Simulation summary

cubic RhTe2 [Pa-3]; PBEsol; D(E) averaged from about 0.4 eV below to about 0.4 eV above E_F: 0.618 states/eV per atom
tetragonal Ba2NbO6Sn [P4/mmm]; r2SCAN; V/N: 14.3 Å³ per atom
GeSb2Te4, sheet; PBE (remark: doubtful); ionization potential (IP): 5.14 eV
orthorhombic AlAsPSc [Pmn21]; TPSS (remark: doubtful: it includes the strain energy of another functional's geometry); formation energy from the elements: -0.77 eV per atom
CSi3 [P3m1]; PBE; N(E_F): 0.211 states/eV per atom; Fermi velocity averaged over the Fermi surface: 4.937 10⁵ m/s
rhombohedral AlAs2B [R3m]; LDA (remark: without LO-TO splitting); highest Γ-point phonon frequency: 644 cm-1
trigonal As2BiGa2In [P3m1]; PBE; V/N: 28.8 Å³ per atom
monoclinic C4HfNbTa2 [P2/m], +1.5% shear deformation between [010] and [001]; r2SCAN; calculated band-gap energy: 0.00 eV
MgHgS2 [P-4m2], -3.6% biaxial strain in the (001) plane; PBE; strain energy: 10.44 meV per atom; ⟨σ_∥⟩ (tension positive): -1.884 GPa
Mg6SSe5 [P3m1]; vdW-DF-cx; V/N: 26.5 Å³ per atom
YTlBr4 [Cmmm], +2.25% uniaxial strain along [001]; GW (G0W0@PBE); calculated smallest direct gap: 4.849 eV
Co4GePt [P-6m2]; optB86b-vdW (remark: doubtful: it includes the strain energy of another functional's geometry); formation energy from the elements: 0.03 eV per atom
monoclinic BaF2I2Mg [Cm]; r2SCAN; theoretical density: 4.521 g/cc; nearest-neighbor distance averaged over all atoms: 2.414 Å; unit cell dimension a: 22.31 Å; lattice parameter b: 4.112 Å; c lattice constant: 7.651 Å; lattice angle β of the conventional cell: 108.3 degrees
ScInN2 [Pna21]; WC (remark: doubtful: it includes the strain energy of another functional's geometry); relative energy vs. the R-3m polymorph: 64.10 meV per atom
monoclinic Cu4Ni [C2/m], -1% biaxial strain parallel to (100); PET-MAD-S 1.6 (machine-learned potential); V/N: 11.1 Å³ per atom
orthorhombic MoTaW2 [Cmm2]; PET-OMat-S (machine-learned potential); V/N: 16.5 Å³ per atom
NiSi2 [Fm-3m], +2% uniaxial strain along [111], other dimensions held; GFN1-xTB (tight binding) (remark: without LO-TO splitting); highest Γ-point phonon frequency: 180 cm-1
BN [Fmm2], -1.5% biaxial strain in the (010) plane; rev-vdW-DF2; strain energy: 14.34 meV per atom; ⟨σ_∥⟩ (tension positive): -17.42 GPa
rocksalt NNb; PBE; D(E) averaged from about 0.2 eV below to about 0.2 eV above E_F: 0.426 states/eV per atom; Fermi velocity averaged over the Fermi surface: 9.062 10⁵ m/s
rhombohedral Al4AsP3 [R3m], +3% shear deformation between [0001] and [11-20]; PBE (remark: without LO-TO splitting); highest Γ-point phonon frequency: 447 cm-1
tetragonal F8GeSnSr2 [P4mm], in the unit cell of Ba2SnGeF8; rVV10; average electron effective mass: 0.80 m_e
trigonal N3Sc2Y [P-3m1]; PBEsol; V/N: 12.2 Å³ per atom
rhombohedral InKS2 [R-3m]; TASK; directional harmonic mean hole mass ⟨1/m_h*⟩⁻¹: 0.755 m_e
CoBC [P-6m2], at 1.5 GPa; PBEsol; D(E) averaged from about 0.2 eV below to about 0.2 eV above E_F: 1.032 states/eV per atom; Fermi velocity averaged over the Fermi surface: 1.911 10⁵ m/s; spin polarisation near the Fermi level: -86.18 %; largest local spin magnetic moment μ_spin: 1.536 μ_B
Cl2Hg, two-dimensional (2D) nanosheet; PBEsol (remark: without LO-TO splitting); highest Γ-point phonon frequency: 221 cm-1
hexagonal AlAs3La2 [P-6m2], at 1 GPa; PBEsol; dilatation ΔV/V: -1.440 %
BaPaO3 [Pm-3m]; AM05; magnetic moment per atom: 0.20 Bohr magnetons per atom
NaFe2O3 [P-3m1]; MACE-MPA-0 (machine-learned potential) (remark: not the ground state); V/N: 11.2 Å³ per atom; vs experiment: volume = 10.42 Å³/atom (diffraction)
δ-MoN [P63mc], -1% biaxial strain parallel to (0001); PET-OMat-S (machine-learned potential); V/N: 10.0 Å³ per atom; vs experiment: unstrained MoN (P63mc): volume = 10.01 Å³/atom (diffraction)
monoclinic As3NS12Zr2 [Pm]; r2SCAN; calculated band-gap energy: 1.07 eV
TaZrTiS6, sheet; PBE+rVV10L; WF: 5.44 eV
cubic NaTaO3 [Pm-3m]; PET-OMat-S (machine-learned potential); V/N: 12.6 Å³ per atom; vs experiment: volume = 12.15 Å³/atom (diffraction)